Crystal	Space group	Case	expt.	Method	Remark	Volume [Å³ per atom]
GeSnS2	Amm2	-	-	rVV10	-	23.4
A15 PtNb3	No. 223	-	volume 17.13 Å³/atom (diffraction)	vdW-DF-cx	-	17.0
C40 CrSi2	P6222	+4.5% uniaxial strain along [11-20]	unstrained CrSi2 (P6422): volume 12.02 Å³/atom (diffraction)	MACE-MPA-0 (machine-learned potential)	-	12.2
Cu2O	Pn-3m	at 8 GPa	Cu2O (Pn-3m) at ambient pressure: volume 12.97 Å³/atom (diffraction)	vdW-DF3-opt1	-	12.0
α-Ga2O3	R-3c	-3.6% biaxial strain in the (10-10) plane	unstrained Ga2O3 (C2/m): volume 10.44 Å³/atom (273 K, diffraction)	r2SCAN meta-GGA	-	9.3
InIrLi2	No. 216	-	InIrLi2 (Fm-3m): volume 17.01 Å³/atom (diffraction)	AM05	-	15.0
AlNaCs2F6	No. 225	-	AlNaCs2F6 (R-3m): volume 16.42 Å³/atom (diffraction)	MS0	-	16.0
sodium fluoride	No. 194	-	NaF (Fm-3m): volume 12.44 Å³/atom (303 K, diffraction)	WC	-	15.2
MoHfS2Te2	No. 156	-	-	r2SCAN+rVV10	-	23.7
AlBAs2	No. 115	+1% (001) biaxial strain	-	TM	-	18.1
carbon dioxide-I	-	under 4 GPa pressure	CO2 (Pa-3) at ambient pressure: volume 14.82 Å³/atom (150 K, diffraction)	rVV10	-	11.6
AuSnAs	R3m	-	-	DFT (PBEsol)	-	28.9
RbSbO2	C2/c	-	-	DFT (PBEsol)	-	20.7
Al4P2AsSb	No. 38	-	-	DFT (PBEsol)	-	23.1
SrTiO3	R-3	+1.5% biaxial strain in the (10-10) plane	unstrained SrTiO3 (Pm-3m): volume 11.91 Å³/atom (diffraction)	DFT (PBEsol)	-	13.2
AuPS2	No. 8	+0.8% axial strain in the [001] direction	-	PBEsol+D3(BJ)	-	20.0
GaInNa2Se4	No. 82	-	-	r2SCAN-L	-	28.6
AgPtMg2	No. 123	-	-	HSE06 hybrid DFT	-	17.0
platinum(II) sulfide	No. 131	-0.5% axial strain in the [100] direction	unstrained PtS (P42/mmc): volume 18.36 Å³/atom (diffraction)	revTPSS	-	18.5
Ga3Sc	No. 225	-	Ga3Sc (Pm-3m): volume 17.17 Å³/atom (diffraction)	BEEF-vdW	-	19.2
layered perovskite Ta2SrK2O7	-	-	volume 14.42 Å³/atom (diffraction)	r2SCAN meta-GGA	-	14.4
SnSi4GeC4	No. 8	-	-	DFT (PBEsol)	-	13.0
ZrTa3Si4Te4	I4mm	+2.4% biaxial strain in the (001) plane	-	r2SCAN+D3(BJ)-ATM+SOC	-	22.1
NbAuLi	Cmme	at 3 GPa	-	DFT (PBEsol)	-	15.6
MnCu2SiSe4	No. 121	-	-	HSE06 hybrid DFT	-	22.1
NbVO5	No. 129	-	-	PBEsol+U+D3(BJ)-ATM	-	13.0
Ga5InAs6	No. 156	-	-	r2SCAN meta-GGA	-	23.7
SnCu2Au3	No. 155	-	-	HSEsol+SOC	-	17.6
Ca2PtSn	P4/mmm	-	-	PET-OMAD-S (machine-learned potential)	-	23.4
KAgN2S6	R3m	-	-	rev-vdW-DF2	doubtful: it relaxed to a cell whose proportions differ from the given one's by over 8%	20.9
IrTiGe	No. 187	+0.75% axial strain in the [0001] direction	-	PET-OMat-S (machine-learned potential)	-	15.4
Al2O3	R3m	+1.5% biaxial strain in the (0001) plane	unstrained Al2O3 (R-3c): volume 8.49 Å³/atom (diffraction)	r2SCAN meta-GGA	-	9.2